Computed values

At the PET-OMat-S (machine-learned potential) level, orthorhombic FeP2 (Pnnm) (on the lattice of FeAs2) (remark: without LO-TO splitting) shows a highest-frequency Γ mode without LO–TO splitting of 391 cm-1.

According to MACE-MPA-0 (machine-learned potential), trigonal WMoN2 (P3m1) (remark: without LO-TO splitting) has a highest-frequency Γ mode without LO–TO splitting of 539 cm-1.

At the PET-OMat-S (machine-learned potential) level, orthorhombic Co5Ni3Si2Ge2 (Pmm2) (remark: without LO-TO splitting) shows a highest-frequency Γ mode without LO–TO splitting of 413 cm-1.

According to DFT (r2SCAN), tetragonal SrCaTi2O6 (I-42m) (remark: without LO-TO splitting) has a highest-frequency Γ mode without LO–TO splitting of 830 cm-1.

According to PET-OMat-S (machine-learned potential), tetragonal ZrV3O8 (P-4m2) (remark: without LO-TO splitting) has a highest-frequency Γ mode without LO–TO splitting of 644 cm-1.

According to PET-MAD-S 1.6 (machine-learned potential), triclinic CuAlPt2F12 (P-1) (remark: without LO-TO splitting) has a highest-frequency Γ mode without LO–TO splitting of 619 cm-1.

According to rev-vdW-DF2, MoSTe (R3m) (+3.6% biaxial strain in the (0001) plane, other dimensions held) (remark: without LO-TO splitting) has a highest-frequency Γ mode without LO–TO splitting of 377 cm-1.

At the DFT (PBE) level, tetragonal YSc2InN4 (P4mm) (remark: without LO-TO splitting) shows a highest-frequency Γ mode without LO–TO splitting of 590 cm-1.

According to DFT-LDA, alpha-SnO (+1% biaxial strain in the (001) plane) (remark: without LO-TO splitting) has a highest-frequency Γ mode without LO–TO splitting of 455 cm-1.

According to DFT (r2SCAN), Pb2GeSiO8 (Cmm2) (remark: without LO-TO splitting) has a highest-frequency Γ mode without LO–TO splitting of 785 cm-1.

At the DFT (PBEsol) level, B1 CdTe (remark: without LO-TO splitting) shows a highest-frequency Γ mode without LO–TO splitting of 85 cm-1. As measured, CdTe (F-43m) has a highest zone-centre phonon of 141 cm⁻¹ (Raman scattering).

According to CHGNet 0.3.0+D3(BJ) (machine-learned potential), CdI2-type HfSe2 (-3% biaxial strain in the (0001) plane) (remark: without LO-TO splitting) has a highest-frequency Γ mode without LO–TO splitting of 196 cm-1.

At the PET-MAD-S 1.6 (machine-learned potential) level, tetragonal SrTiO3 (P4mm) (on the lattice of BaTiO3) (remark: without LO-TO splitting) shows a highest-frequency Γ mode without LO–TO splitting of 565 cm-1. In the lab, unstrained SrTiO3 (cubic perovskite, Pm-3m) shows a highest zone-centre phonon of 546.1 cm⁻¹ (single crystal, 300 K, FTIR reflectivity).

At the SevenNet-0 (machine-learned potential) level, cubic perovskite CsCdF3 (Pm-3m) (-1% biaxial strain in the (001) plane) (remark: without LO-TO splitting) shows a highest-frequency Γ mode without LO–TO splitting of 348 cm-1.

At the GFN1-xTB (tight binding) level, 3C-SiC (+2.4% uniaxial strain along [001], other dimensions held) (remark: without LO-TO splitting) shows a highest-frequency Γ mode without LO–TO splitting of 663 cm-1. Experiment gives unstrained SiC (3C (zinc blende), F-43m) a highest zone-centre phonon of 797.5 cm⁻¹ (292 K, FTIR reflectance).

According to SevenNet-l3i5 (machine-learned potential), monoclinic Ni4Cd3Si3 (Pm) (remark: without LO-TO splitting) has a highest-frequency Γ mode without LO–TO splitting of 390 cm-1.